KInS₂ [C2/c] / PBEsol / formation energy: -0.96 eV per atom
cesium tetrachlorocuprate [Pnma] / PBE+D3 / isotropic shear modulus: 3.75 GPa / isotropic Young's modulus: 10.3 GPa / isotropic Poisson's ratio: 0.372 / elastic constant C11: 22.0 GPa / elastic constant C12: 6.4 GPa / elastic constant C13: 11.1 GPa
RhSb3 [Im-3] / HSEsol / bulk modulus: 111 GPa; vs experiment: bulk modulus 95 GPa (skutterudite)
vanadyl molybdate [P4/n], cell and atomic positions from r²SCAN+U+rVV10 / PBE0 / computed band gap: 3.93 eV; vs experiment: band gap 1.6 eV (photoacoustic spectroscopy)
brownmillerite-type dicalcium ferrite / vdW-DF2 (remark: in its own antiferromagnetic order) / magnetic moment: 0.00 μB per atom
GdIn₃ [Pm3̄m] / PBE+D3 / spin moment of Gd: 7.01 μB
palladium iodate [Pbca], cell and ions relaxed in r2SCAN+rVV10 / r²SCANh / computed band gap: 2.36 eV
filled skutterudite EuOs₄Sb₁₂ / r²SCAN+D4 / computed band gap: 0.00 eV
niobium iron antimonide [F4̄3m] / revPBE+D3 / volume: 16.8 Å³ per atom
Bi2O2Se [I4/mmm] / r²SCAN+D3 / volume: 18.3 Å³ per atom; vs experiment: volume 18.49 Å³/atom (diffraction)
beta-gallium oxide [C2/m] / PBEsol / bulk modulus: 169 GPa; vs experiment: bulk modulus 182.6 GPa (single crystal, resonant ultrasound spectroscopy)
thallium titanyl phosphate [Pna2₁] / r²SCAN+D4 / lattice constant a: 13.029 Å / lattice constant b: 6.568 Å / lattice constant c: 10.494 Å; vs experiment: a = 12.906, b = 6.468, c = 10.519 Å (293 K, diffraction, on the paper's own axes)
perovskite potassium cobalt fluoride [Pm3̄m], r2SCAN-D4 optimized structure / PBEsol+U (remark: on the structure from r²SCAN+D4) / electronic permittivity: 2.57; vs experiment: electronic permittivity 2.18 (infrared reflectivity fit)
δ-AuSn [P6₃/mmc] / PBE / volume: 23.9 Å³ per atom; vs experiment: volume 22.35 Å³/atom (diffraction)
AlB2-type holmium diboride / r²SCAN+D4 / lattice constant a: 3.270 Å / lattice constant c: 3.812 Å; vs experiment: a = 3.273 Å (AlB2 type)
gold monoselenide [C2/m] / optB88-vdW / volume: 24.1 Å³ per atom; vs experiment: volume 23.02 Å³/atom (diffraction)